Compound, Space group, Case, observed, Functional, Cell volume per atom [Å³/atom]
tetragonal Al8Pb, #139, -, -, r2SCAN, 17.9
tetragonal Ba3Ni2O6, #139, ε_biax = -1.6% in the (100) plane, -, r2SCAN, 14.7
tetragonal Na2Sc2SbCl5, #139, at a pressure of 1 GPa, -, optB88-vdW, 24.2
La2MnPt3As4, P-4m2, spins alternating (100) planes, -, PBEsol, 19.1
orthorhombic CdZn5, #65, -, -, MACE-MPA-0 (machine-learned potential), 16.3
HfZr2TiO8, C222, +1.5% biaxial strain in the (010) plane, -, MACE-MPA-0 (machine-learned potential), 14.2
monoclinic Ca2LaNbO6, #12, -, -, HSE06, 14.2
cubic Cr2AuSe4, #227, -, -, r2SCAN, 21.5
Hg4ZnSeTe4, R3m, -, -, PET-OMat-S (machine-learned potential), 34.2
monoclinic W2Ta2C3, #12, -, -, r2SCAN, 11.7
tetragonal TiCu5As, #123, -, -, PBEsol, 13.7
Y2NiPdAs2, Pmc21, +0.8% uniaxial strain along [010], -, PET-OMAD-S (machine-learned potential), 18.7
R-Nb2O5, #12, uniaxial [001] strain of -1.2%, unstrained Nb2O5 (C2/m): volume = 14.64 Å³/atom (diffraction), LDA, 13.9
orthorhombic TiRuNi3Al3, #38, uniaxial [100] strain of -1.6%, -, SevenNet-l3i5 (machine-learned potential), 12.8
cubic YRhZn4, #216, -, -, r2SCAN, 15.5
V2Nb3MoC4, P3m1, -, -, rMS-RPBEl, 12.2